formula  symmetry  case  method  remark  result  observed
SrCa5P3At3  Cm  -  GGA-PBEsol  -  atomic volume 30.5 Å³/atom  -
4H-zinc sulphide  -  at 2.5 GPa  PBEsol+D3(BJ)  -  theoretical band gap 2.17 eV  ZnS (4H, P63mc) at ambient pressure: band gap = 3.85 eV
NbNiB  P-62m  -  MACE-MPA-0 (machine-learned potential)  without LO-TO splitting  highest optical phonon frequency at Γ 427 cm^-1  -
ZrFe4Au  F-43m  -  GGA-PBEsol  doubtful: two programs disagree under PBEsol  elastic tensor component C12 129.8 GPa; polycrystalline Poisson's ratio ν (Hill average) 0.273; polycrystalline P-wave velocity 5.361 km s⁻¹  -
NaAlHfO4  I-4  -  HSEsol  -  theoretical band gap 5.68 eV  -
La3Ge  Pm-3m  -  PET-MAD-S 1.6 (machine-learned potential)  -  E_f -0.39 eV/atom  -
B2NP  I-42d  under uniaxial strain of -2% in the [100] direction  M06-SX  -  theoretical smallest direct gap 3.371 eV  -
Li2AlGaSe4  I-4  -  PET-OMAD-S (machine-learned potential)  without LO-TO splitting  highest optical phonon frequency at Γ 359 cm^-1  -
InAl2As3  I-4m2  -  PET-OMAD-S (machine-learned potential)  without LO-TO splitting  highest optical phonon frequency at Γ 362 cm^-1  -
Rh3Cu2In  P4/mmm  in the Rh3Zn2In lattice  r2SCAN+D3(BJ)  -  net magnetization 0.29 μB per atom  -
Cd4Hg4S7Se  P3m1  -  GGA-PBEsol  -  atomic volume 25.5 Å³/atom  -
SrZrO3  Pnma  -  r²SCAN  -  unit cell dimension a 5.839 Å; lattice parameter b 8.209 Å; c-axis lattice parameter 5.794 Å; density 5.425 g/cm³; mean nearest-neighbour (NN) spacing 2.184 Å; average bond length from Zr to its 6 closest atoms 2.101 Å  a = 5.804, b = 8.213, c = 5.808 Å (powder X-ray diffraction, on the paper's own axes), density = 5.458 g/cm³ (perovskite, from unit-cell volume)
YSc5WO12  P1  +2% biaxial strain in the (001) plane  r²SCAN  -  energy difference ΔE with respect to the unstrained lattice 8.250 meV per atom; mean in-plane stress (negative in compression) 5.445 GPa  -
CdCl3  C2  -  GGA-PBEsol  doubtful  unit cell dimension a 11.89 Å; lattice parameter b 6.100 Å; c-axis lattice parameter 8.605 Å; angle β between the conventional lattice vectors a and c 125.0 degrees  -
Sr2Mg2PdPtSi4  C222  (100) biaxial strain, ε∥ = +2.25%, ε⊥ = 0  rVV10  -  D(E) averaged from about 0.2 eV below to about 0.2 eV above EF 0.348 states/eV per atom; energy difference ΔE with respect to the unstrained lattice 11.09 meV per atom; mean in-plane stress (negative in compression) 3.786 GPa  -
MgZrNi2  Fm-3m  shear strain of +2.25% between the [001] and [110] directions  PBEsol+SOC  -  D(E) averaged from about 0.2 eV below to about 0.2 eV above EF 0.717 states/eV per atom; average Fermi velocity 4.442 10⁵ m/s  -